At the r²SCAN level, Ni (Fm-3m) shows a net magnetization of 0.7 μB per atom. Measurements on it find a saturation moment per atom of 0.62 μB (experimental value quoted from the CRC Handbook).

At the WC level, MnCo2NiAl4 (Pmmm) (Pmmm order) shows a net magnetization of 0.1 μB per atom.

At the HSE level, CrVSe4 (Imma) (at 1 GPa) shows a net magnetization of 0.6 μB per atom.

According to PBE+U, Eu2STe (No. 123) has a net magnetization of 3.5 μB per atom.